Simulation summary

DFT-r2SCAN gives VTi3Si2Ge2 (space group Pm) a mean distance from the V site to its 7 nearest neighbours of 2.620 Å. DFT-PBEsol predicts that KCr3O8 (space group C2/m) (+1% uniaxial strain along [001]) has a largest spin moment on one atom of 2.398 μB, an energy relative to the unstrained cell of 0.078 meV/atom and a uniaxial stress, positive in tension of 0.371 GPa. GLLB-SC gives N-phase sodium niobate (uniaxial [0001] strain of -0.75%) a calculated band gap of 5.1 eV. Measurements on unstrained NaNbO3 (Pbcm) find a band gap of 3.4 eV (photoconductivity). DFT-PBEsol gives SrAl2SnO6 (space group R32) (remark: doubtful) a hole mass (harmonic mean over directions) of 2.236 m_e. GFN1-xTB (tight binding) gives ordered GaP0.5As0.25Sb0.25 (space group I-4) an elastic constant C44 of 40.99 GPa, a Poisson's ratio (Hill average) of 0.284, a Vickers hardness (empirical estimate) of 4.784 GPa, a longitudinal speed of sound in a polycrystal of 4.780 km/s, a transverse speed of sound in a polycrystal of 2.624 km/s and an elastic Debye temperature of 300.9 K. DFT-r2SCAN gives rock salt rubidium fluoride a volume of 22 Å³/atom. Experimentally, it has a volume of 22.43 Å³/atom (diffraction). SCAN gives BaCaNI (space group Pmm2) a calculated band gap of 0.0 eV. DFT-r2SCAN gives zinc indium selenide (space group Fd-3m) a density of 5.814 g/cm³, a mean distance to the nearest neighbour of 2.571 Å, a lattice constant a of 11.18 Å and a shortest distance from In to another atom of 2.748 Å. In experiments on ZnIn2Se4 (defect chalcopyrite, I-4), the density is 5.44 g/cm³. PBE+D3(BJ) gives TiMoS4 (space group P2/m) (under biaxial strain of +3% in the (001) plane) a density of states within about 0.2 eV of the Fermi level of 0.634 states/eV per atom, an energy relative to the unstrained cell of 16.05 meV/atom and a mean in-plane stress, positive in tension of 4.752 GPa. r2SCAN+D3(BJ)-ATM gives 3R-gallium selenide (remark: without LO-TO splitting) a top optical phonon of 310 cm-1. As measured, it has a highest zone-centre phonon of 307.4 cm⁻¹ (γ, single crystal, 298 K, A1 mode, Raman scattering). DFT-PBEsol gives Co2Ag (space group I4/mcm) (same cell size and shape as Co2Cu) a net moment of 1.1 μB/atom. DFT (LDA) gives TiSiGe (space group C2/m) (under biaxial strain of -1.2% in the (001) plane) a volume of 14 Å³/atom. DFT-PBEsol gives corundum-type gallium oxide (under biaxial strain of +2.4% in the (0001) plane) a static permittivity of 17. Experiment gives Ga2O3 (alpha, corundum, R-3c) a static permittivity of 12.14 (film, in the basal plane, 300 K, infrared ellipsometry with LST relation). B3LYP predicts that titanium orthosilicate (space group Cmmm) (under biaxial strain of +1.5% in the (001) plane) has a calculated band gap of 3.0 eV. PBE+D3(BJ) predicts that CdZnSiO4 (space group Imma) (remark: doubtful) has a hole mass (harmonic mean over directions) of 1.515 m_e. EAM (force field) predicts that NiCuAl2 (space group P2/m) (-1% biaxial strain in the (001) plane) (remark: doubtful: it relaxed to a cell whose proportions differ from the given one's by over 8%) has an energy relative to the unstrained cell of 1.441 meV/atom and a mean in-plane stress, positive in tension of -1.636 GPa. RPBE predicts that YGaAl2N4 (space group P-42m) ([110], [001] shear strain component = +3.6%) has a calculated smallest direct gap of 2.654 eV. DFT (LDA) predicts that cesium aluminate (space group Fd-3m) has a bulk modulus of 106 GPa. DFT-PBE gives Y2InN3 (space group Immm) (remark: doubtful) a hole mass (harmonic mean over directions) of 0.550 m_e. DFT-PBEsol predicts that Pt3NiSi4 (space group Pm) (under biaxial strain of -1% in the (001) plane) has a volume of 14 Å³/atom. DFT-r2SCAN gives δ1-molybdenum mononitride (under biaxial strain of +3% in the (0001) plane) a density of states within about 0.2 eV of the Fermi level of 0.551 states/eV per atom and a mean Fermi velocity of 6.092 10⁵ m/s. DFT-PBE gives cubic gallium nitride (under an applied pressure of 4 GPa) a lattice constant a of 4.514 Å, a density of 6.045 g/cm³, a mean distance to the nearest neighbour of 1.955 Å and a mean distance from the N site to its 4 nearest neighbours of 1.955 Å. Experimentally, GaN (zincblende, F-43m) at ambient pressure has a = 4.5 Å (298 K) and a density of 6.095 g/cm³. DFT-r2SCAN gives AuGa (space group Pnma) (remark: doubtful: it includes the strain energy of another functional's geometry) an energy of formation of -0.2 eV/atom. DFT (LDA) gives CuPt (space group P4/mmm) (at 1.5 GPa) a calculated band gap of 0.0 eV.